Calculations on ordered HfSiSe₀.₅S₀.₅ (P4mm) (uniaxial strain ε = +1.5% along [001]) with GGA-PBE yield a lattice constant a of 3.546 Å, a lattice constant c of 8.480 Å, a density of 8.163 g/cm³, a mean distance to the nearest neighbour of 2.639 Å, a shortest distance from Se to its first shell of neighbours of 2.740 Å and a longest distance from Se to its first shell of neighbours of 2.740 Å.
Calculations on ordered W₀.₇₅Mo₀.₂₅Se₃ (P4/mmm) with PET-MAD-S 1.6 (machine-learned potential) yield a lowest optical phonon at the zone centre (negative if imaginary) of -69.55 cm⁻¹.
Calculations on Ge₂Ga₂Te₅ (R3m) (under biaxial strain of +0.75% in the (0001) plane) with rev-vdW-DF2 yield a lattice constant a of 4.126 Å, a lattice constant c of 50.42 Å, a density of 6.183 g/cm³, a mean distance to the nearest neighbour of 2.820 Å, a shortest distance from Ge to its first shell of neighbours of 2.802 Å and a strain normal to the (0001) plane of -0.732 %.
Calculations on VTi₄CN₄ (R3m) with MACE-MPA-0 (machine-learned potential) yield a bulk modulus of 249 GPa.
With LDA, we obtain for InScYN₃ (P3m1) ((101̄0) biaxial strain, ε_∥ = +1.6%, ε_⊥ = 0) a computed band gap of 1.04 eV.
With GGA-PBEsol, we obtain for Cu₄MoTi (F4̄3m) a volume of 12.8 Å³/atom.
Calculations on ZrGe2SiO8 (Cmm2) with GGA-PBEsol yield a density of 5.513 g/cm³, a mean distance to the nearest neighbour of 1.854 Å, a lattice constant a of 6.262 Å, a lattice constant b of 6.418 Å, a lattice constant c of 5.883 Å and a mean distance from the Zr site to its 6 nearest neighbours of 2.051 Å.
Calculations on Co₃FeGeSi₃ (R3) with PET-OMat-S (machine-learned potential) yield a bulk modulus of 193 GPa.
With rev-vdW-DF2, we obtain for Bi₂Ba₂Se₅ (P3̄m1) a mean electron effective mass of 0.23 m_e.
With PET-OMAD-S (machine-learned potential), we obtain for NaCl-type LiH a volume of 7.8 Å³/atom. Experiment gives it a volume of 8.45 Å³/atom (diffraction).
Calculations on TiLi₂F₆ (P4₂/mnm) with GGA-PBE yield a computed smallest direct gap of 4.515 eV.
With GGA-PBEsol, we obtain for a 2D sheet of HfNI (in-plane ε_xx = ε_yy = +1%) a mean distance to the nearest neighbour of 2.432 Å, a height between the outermost atoms of 6.848 Å, a shortest distance from I to its first shell of neighbours of 3.048 Å and a longest distance from I to its first shell of neighbours of 3.708 Å.